We ran r2SCAN meta-GGA on a Pt-for-Cu substitution in BiCuSeO (P4/nmm) (1 of 8 replaced) and found that its calculated largest gap near E<sub>F</sub> is 0.232 eV and its calculated energy gap between occupied and unoccupied states is 0.000 eV. In the lab, undoped BiCuSeO (tetragonal ZrCuSiAs type, P4/nmm) shows a band gap of 0.8 eV (powder, 300 K, UV-Vis diffuse reflectance).

When BiSbTe<sub>3</sub> (R3m) is calculated with r2SCAN+rVV10, the harmonic mean of the directional hole effective masses is 0.131 m₀. Experiment gives BiSbTe3 (R-3m) a hole mass of 0.14 m_e (single crystal, cyclotron mass, field normal to sample surface, p-type metallic sample, Shubnikov-de Haas oscillations).

We ran HSE06@PBE on a CaMgGe(110) slab (F-43m) (14.4 Å thick film) and found that its electron affinity (EA) is 2.78 eV.

We ran GGA-PBE on the (001) surface of Ti2NbN3 (Immm) (18.2 Å film) (remark: doubtful: it includes the strain energy of another functional's geometry) and found that its surface energy per unit area is 2.50 J/m².

When a neutral Hg monovacancy (site 2 of 3) in Cd<sub>3</sub>Hg<sub>3</sub>Se<sub>2</sub>Te<sub>4</sub> (P3m1) (vs. pure elements, 36 atoms/cell) is calculated with SevenNet-0 (machine-learned potential), the E<sub>form</sub> is 1.34 eV.

We ran PBE+D3(BJ) on a sheet of NbSTe (R3m) (2 layers) and found that its near-Fermi-level density of states (DOS, window half-width ≈ 0.2 eV) is 0.865 states/eV per atom.

When a tetragonal zirconium(IV) oxide(100) slab (5.4 Å thick film) is calculated with r2SCAN meta-GGA, the calculated E<sub>g</sub>^dir is 3.130 eV. Experimentally, ZrO2 (tetragonal, P42/nmc) has a smallest direct gap of 5.87 eV (film, nanostructure, 5 nm layers in Al2O3 nanolaminate, Al2O3 absorption subtracted, optical transmission and reflection).

When ReAg<sub>2</sub>Cl<sub>6</sub> (R-3) is calculated with HSE06@PBE, the calculated band gap E<sub>g</sub> is 2.29 eV.

We ran PET-MAD-S 1.6 (machine-learned potential) on a hcp elemental rhodium(11-20) slab (P6<sub>3</sub>/mmc) (5.5 Å thick film) and found that its surface energy per unit area is 2.71 J/m².

When a Mo-for-Ti substitution (site 2 of 2) in WTi<sub>3</sub>C<sub>4</sub> (R-3m) (1 of 12 replaced) is calculated with GGA-PBE, the a-axis lattice constant is 3.065 Å, the unit-cell parameter c is 30.20 Å, the mean dopant-site bond length (CN = 6) is 2.171 Å and the per-atom volume change ΔV/V<sub>0</sub> is -0.059 %.

When a fcc cobalt metal(001) slab (15.8 Å thick film) is calculated with EAM (force field), the surface energy per unit area is 2.47 J/m². As measured, Co (Fm-3m) has a mean surface energy of 1.95 J/m² (solid at melting point).

We ran GGA-PBEsol on ilmenite-type manganese metagermanate and found that its calculated largest gap near E<sub>F</sub> is 1.096 eV and its calculated energy gap between occupied and unoccupied states is 1.096 eV.